Formula; Symmetry; Case; Method; Remark; Result; experimental value
NiMo3Te4; P-1; -; GGA-PBE; -; formation energy -0.22 eV/atom; -
CaBiO2Br; Cmcm; -; optB86b-vdW; -; calculated bandgap 3.22 eV; -
Li2BeH4; P2_1/c; -; r²SCAN; -; average volume per atom 9.2 A^3/atom; -
YNiAl2Si; Cmmm; -; r²SCAN; -; total magnetic moment per atom 0.00 μB per atom; -
K2Cd(N3)4; C2; -; r²SCAN; -; total magnetic moment per atom 0.00 μB per atom; -
Ba2Mn3O8; C2/m; -; r²SCAN; -; "mass density 5.37 g/cm³; signed distance to the hull of all other phases (positive above) 78 meV/atom; cohesive energy 5.21 eV/atom"; -
Rb3(CO3)F; R-3c; -; GGA-PBE; -; total magnetic moment per atom 0.00 μB per atom; -
Y2ZnGe2; P4/mbm; -; GGA-PBEsol; -; "mass density 6.31 g/cm³; total DOS at the Fermi energy 0.32 per eV per atom"; -
CeB2C2; P4/mbm; -; r²SCAN; -; "maximum local magnetic moment 0.80 μ_B; volume magnetization μ0M 0.00 T; abs((N_↑ − N_↓)/(N_↑ + N_↓)) at EF 0.0 %; energy gain of the FM state over the most stable alternative spin configuration -8 meV per magnetic atom"; ordered moment = 1.5 μB (for Ce, 4.7 K, neutron powder diffraction)
Bi2CuS2Cl3; C2/m; -; vdW-DF3-opt2; -; formation energy -0.75 eV/atom; -
CaAuF7; Imma; -; r²SCAN; -; total magnetic moment per atom 0.00 μB per atom; -
Ba2PrTaO6; C2/m; -; GGA-PBEsol; -; Hubbard-I promotion energy of an f electron into empty conduction states 4.4 eV; -
LaIr2PtIn4; P4/mmm; -; r²SCAN; -; "mass density 11.07 g/cm³; cohesive energy 4.75 eV/atom; total DOS at the Fermi energy 0.53 per eV per atom"; -
CrO; Cccm; -; r2SCAN+U+rVV10; -; "maximum local magnetic moment 2.85 μ_B; volume magnetization μ0M 0.00 T; energy gain of the FM state over the most stable alternative spin configuration -287.3 meV per magnetic atom"; -
RaCrSi2O6; P4/mmm; -; r2SCAN+U; -; "maximum local magnetic moment 2.88 μ_B; volume magnetization μ0M 0.00 T; energy gain of the FM state over the most stable alternative spin configuration -378 meV per magnetic atom"; -
NaNiGaF6; R3; -; r2SCAN+U; -; average volume per atom 12.2 A^3/atom; -
TlFe2S2; Cmcm; -; r²SCAN; -; average volume per atom 19.6 A^3/atom; -
Ca2YNbO6; P21/c; -; HSE; -; calculated lowest direct bandgap 5.11 eV; -
Pd3TeO6; P-3m1; -; HSE06+D3; -; "calculated lowest direct bandgap 2.49 eV; mass density 6.68 g/cm³; signed distance to the hull of all other phases (positive above) 103 meV/atom"; -
BiSiS3; Pc; -; r2SCAN+rVV10; -; average volume per atom 23.2 A^3/atom; -
Mn2CoCuSb2; P4/nmm; -; r²SCAN; the magnetic order is undecided; total magnetic moment per atom 0.13 μB per atom; -
Th2UO6; P-3m1; -; r²SCAN; -; total magnetic moment per atom 0.22 μB per atom; -
BaCrO3; P6_3/mmc; -; r2SCAN+rVV10; -; formation energy -2.69 eV/atom; -
PbV2O6; C2/m; -; r²SCAN; -; average volume per atom 13.1 A^3/atom; -
Zr5Sn3S; P6_3/mcm; -; r²SCAN; -; "mass density 7.38 g/cm³; signed distance to the hull of all other phases (positive above) -69 meV/atom; cohesive energy 5.56 eV/atom; total DOS at the Fermi energy 0.40 per eV per atom"; -
Cd2CrVO6; P2_1/c; -; r²SCAN; -; formation energy -1.98 eV/atom; -
Cs4BSe2I3; C2/m; no spin; r²SCAN; -; "mass density 4.06 g/cm³; cohesive energy 3.12 eV/atom"; -
NiAs-type MgPo; P63/mmc; -; r2SCAN+rVV10; -; "mass density 6.81 g/cm³; cohesive energy 2.85 eV/atom"; density = 6.7 g/cm³ (NiAs type, calculated from lattice parameters)
antiperovskite Mn3NiN; Pm-3m; -; r2SCAN+rVV10; -; "maximum local magnetic moment 3.05 μ_B; volume magnetization μ0M 0.00 T; abs((N_↑ − N_↓)/(N_↑ + N_↓)) at EF 0.0 %; energy gain of the FM state over the most stable alternative spin configuration -46 meV per magnetic atom"; -
LaWRu4Ge3; I4mm; -; r²SCAN; -; total magnetic moment per atom 0.00 μB per atom; -
Cu2S; Cmcm; -; r2SCAN+rVV10; -; "mass density 5.58 g/cm³; signed distance to the hull of all other phases (positive above) 37 meV/atom; cohesive energy 3.97 eV/atom; total DOS at the Fermi energy 0.04 per eV per atom"; "Cu2S (chalcocite, P21/c): density = 5.7 g/cm³ (given as specific gravity); Cu2S (phase not stated): cohesive energy = 3.55 eV per atom (heats of formation)"
PtSiS; Pc; -; r2SCANh; -; average volume per atom 16.4 A^3/atom; -